According to r2SCAN+rVV10+SOC, CeNi₂Al₃ (No. 191) has a density of states within about 0.4 eV of the Fermi level of 1.194 states/eV per atom.
At the HSE06 level, the ordered Rb₀.₆Li₀.₄I (0 1 0) surface (No. 71) (12.2 Å thick) shows a mean distance to the nearest neighbour of 3.172 Å, a distance between the film's outermost nuclei of 10.41 Å and a shortest distance between two atoms of 2.751 Å.
At the r2SCAN level, a neutral oxygen monovacancy (4-fold site) in SrAuO₂ (No. 12) (24-atom host supercell) shows a largest shift of a host atom of 0.496 Å.
According to PBEsol, Al substituting for Pt in Ca2Pt3Sn (R-3m) (1 in 12) has a density of states within about 0.4 eV of the Fermi level of 0.457 states/eV per atom.
According to HSE06, the (101) surface of AuAgIn4 (P4/mmm) (7.6 Å film) has a computed band gap of 0.00 eV.
At the PET-MAD-S 1.6+D3(BJ) (machine-learned potential) level, ordered In₀.₂₅Ga₀.₇₅SeTe (No. 1) shows a bulk modulus of 33 GPa.
At the r2SCAN50 level, ordered BaSi₀.₅Ge₀.₅N₂ (No. 82) shows a median energy of the optical transitions of 11.30 eV.
At the mBEEF level, As substituting for O (6-fold site) in Ba3SrNb2O9 (P-3m1) (1 in 18) (remark: doubtful: it includes the strain energy of another functional's geometry) shows a substitution energy of 6.60 eV.
At the r2SCAN+D3(BJ)-ATM level, a 2D slab of ordered Hf₀.₈Zr₀.₂Se₁.₆Te₀.₄ (No. 8) (1-layer) (remark: doubtful: it includes the strain energy of another functional's geometry) shows an energy of formation of -1.37 eV per atom.
According to DD-PBE0, Cd substituting for Nb in fergusonite LaNbO4 (C2/c) (1 in 4) has a computed widest gap near the Fermi level of 2.668 eV, a computed gap between filled and empty levels of 0.833 eV, a net spin moment of the cell of 3 μB and a largest spin moment on one atom of 0.650 μB. Experimentally, undoped LaNbO4 (monoclinic fergusonite, C2/c) has a band gap of 4.35 eV (powder, UV-vis diffuse reflectance).
According to r2SCAN, V₃Pt₅ (No. 38) has a computed band gap of 0.00 eV.
According to r2SCAN, the LaPtGe₃ (1 1 0) surface (No. 10) (12.0 Å thick) has a density of states within about 0.2 eV of the Fermi level of 0.348 states/eV per atom.